Simulation summary

| crystal | space group | case | functional | V/N [Å³ per atom] | expt. |
|---|---|---|---|---|---|
| HfSnTe4 | P-3m1 | - | optB88-vdW | 33.3 | - |
| GaAlO3 | R3 | - | MACE-MPA-0+D3(BJ) (machine-learned potential) | 9.2 | - |
| SnHf2SiO8 | P2 | - | CHGNet 0.3.0 (machine-learned potential) | 11.2 | - |
| InAlP2 | P-6m2 | - | RPBE | 23.7 | - |
| CsCuBr3 | C2221 | - | PBEsol | 29.6 | volume = 30.98 Å³/atom (diffraction) |
| Ga2Al2PAs3 | P-4m2 | +1% biaxial strain in the (001) plane | PET-OMAD-S (machine-learned potential) | 22.4 | - |
| Li2TaNbO6 | R3 | ε_biax = +2.25% in the (10-10) plane | RPBE | 12.3 | - |
| SnWO5 | Cm | ε_biax = +0.75% in the (001) plane | PET-MAD-S 1.6 (machine-learned potential) | 12.9 | - |